Simulation summary

| Crystal | Space group | Functional | Volume [Å³/atom] | measured |
|---|---|---|---|---|
| half-Heusler MnPtSn | F-43m | PBEsol | 19.1 | volume = 20.48 Å³/atom (diffraction) |
| cubic niobium mononitride | - | r2SCAN+D4 | 10.7 | volume = 10.47 Å³/atom (diffraction) |